When Ga₂Al₂BN₅ (Imm2, orthorhombic) is calculated with DD-RSH-CAM, the calculated Eg (direct) is 5.187 eV.

We ran hybrid DFT (HSE06) on BaSiSe₃ (C2/m, monoclinic) and found that its calculated Eg (direct) is 3.347 eV.

We ran HSEsol on MgCd₃SeTe₃ (P3m1, trigonal) (uniaxial strain ε = -1.5% along [112̄0]) and found that its calculated Eg (direct) is 1.304 eV, its elastic strain energy is 0.947 meV per atom and its σ_uniaxial (tensile > 0) is -0.633 GPa.

Experiment gives unstrained GaAs (zincblende, F-43m) a band gap of 1.42 eV (297 K, earlier measurement quoted from literature). We ran DFT (PBEsol) on cubic GaAs (+3.6% strain along the [111] axis, no transverse cell relaxation) (remark: doubtful: the gap is so narrow that the bands may be crossed or inverted) and found that its calculated Eg (direct) is 0.060 eV.

When KNaLi₂S₂ (P4mm, tetragonal) is calculated with DD-r2SCANH, the calculated Eg (direct) is 4.789 eV.

When ZrAuAl (F-43m) (+1% biaxial strain in the (001) plane) is calculated with hybrid DFT (HSE06), the calculated Eg (direct) is 0.792 eV.

When Sc₂Y₃AlN₆ (Cmmm, orthorhombic) is calculated with hybrid DFT (HSE06), the calculated Eg (direct) is 1.462 eV.

We ran HSE12+SOC on α-Bi₂SeO₅ (uniaxial strain ε = +0.8% along [001]) and found that its calculated Eg (direct) is 4.126 eV.

When ScInS₂ (P6₃/mmc, hexagonal) (-1.5% isotropic strain within the (0001) plane) is calculated with hybrid DFT (HSE06), the calculated Eg (direct) is 2.188 eV, the elastic strain energy is 3.566 meV per atom and the average of the two in-plane principal stresses (tension taken as positive) is -1.728 GPa.

We ran RS-DDH on RbYS₂ (P3̄m1, trigonal) (lattice fixed to that of RbScS₂) and found that its calculated Eg (direct) is 3.826 eV.

As measured, PbSnO3 (Fd-3m) has a band gap of 2.8 eV (powder, UV-vis diffuse reflectance). We ran hybrid DFT (HSE06) on PbSnO₃ (R3m, rhombohedral) and found that its calculated Eg (direct) is 4.041 eV.

We ran hybrid DFT (HSE06) on Pb₅Se₄Te (C2/m, monoclinic) and found that its calculated Eg (direct) is 0.870 eV.

When beta-AgAlO₂ (uniaxial strain ε = +4.5% along [001]) is calculated with SCAN0, the calculated Eg (direct) is 3.508 eV.

When In2AlN3 (P-3m1) (-1.6% biaxial strain in the (0001) plane) is calculated with PBEsol+D3, the calculated Eg (direct) is 1.212 eV.

When GaO (Immm, orthorhombic) is calculated with evGW0@r2SCAN, the calculated Eg (direct) is 3.755 eV.

We ran GW (G0W0 from r2SCAN) on InCdF3 (Pm-3m) and found that its calculated Eg (direct) is 5.601 eV.

We ran HISS+SOC on Ga6P2AsSb3 (P3m1) and found that its calculated Eg (direct) is 0.211 eV.

We ran DFT (PBEsol) on SrZrO₃ (Pnma, orthorhombic) (shear strain of +2.25% between the [010] and [100] directions) and found that its calculated Eg (direct) is 3.750 eV.

When Ga₃Al₂As₃P₂ (Cm, monoclinic) (shear strain of +0.75% between the [001] and [010] directions) is calculated with GW (G0W0 from PBEsol), the calculated Eg (direct) is 1.966 eV.

When AlAsO4 (I-4) is calculated with DFT (r2SCAN), the calculated Eg (direct) is 5.266 eV.

When Cd₂Zn₄S₂TeSe₃ (C2, monoclinic) (lattice fixed to that of Mg₂Zn₄S₂TeSe₃) is calculated with GLLB-SC, the calculated Eg (direct) is 1.964 eV.

We ran hybrid DFT (HSE06) on Mg₄Zn₂S₃Se₃ (P3m1, trigonal) and found that its calculated Eg (direct) is 3.200 eV.

We ran revPBE0 on RbAlSi (P6₃/mmc, hexagonal) and found that its calculated Eg (direct) is 1.811 eV.

We ran SCAN0 on NaBaBi (F4̄3m, cubic) and found that its calculated Eg (direct) is 2.337 eV.